DFT results

Bi substituting for Se (site 2 of 3) in Ba2Se3S (P1) (1 in 18) was studied in GGA-PBEsol (remark: doubtful: the cells may differ in a second way, such as a distortion that only some of them made, so their differences needn't come from the stated change), where its energy of substitution equals 1.3 eV.
Within r2SCAN+D3(BJ), a tetragonal Ta-Au compound TaAu4(1 1 0) slab (I4/mmm) (thickness t = 4.1 Å) (remark: doubtful) is found to have a DOS within ~0.2 eV of EF of 0.678 states/eV per atom.
Measurements on Sr2CuFeO3S (P4/nmm) find an ordered moment of 3.42 μB (for Fe, 1.5 K, neutron powder diffraction). Sr2CuFeO3S (P4/nmm) was studied in r²SCAN, where its DOS within ~0.4 eV of EF equals 0.118 states/eV per atom, its spin polarisation in the vicinity of the Fermi level equals -46.09 % and its maximum site-projected spin moment equals 3.786 Bohr magnetons.
Within SevenNet-l3i5 (machine-learned potential), rhombohedral Cs2K2CdAsP (R3m) is found to have a V/N of 44 Å³ per atom.
a tetragonal UAsS(1 0 0) slab (P4/nmm) (thickness t = 9.5 Å) was studied in HISS, where its magnetic moment per atom equals 0.8 Bohr magnetons per atom.
ScCo2Ga3 (Cmcm) was studied in GGA-PBEsol, where its ΔEf equals -0.5 eV per atom.
an orthorhombic HgZnSeTe(1 0 0) slab (Pmn21) (thickness t = 4.3 Å) was studied in HSE, where its theoretical band gap equals 2.6 eV.
Within GGA-PBEsol, monoclinic Mg3Zn4Cd2Se9 (magnesium zinc cadmium selenide) (Cm) is found to have an electron effective mass m* of 0.11 mₑ.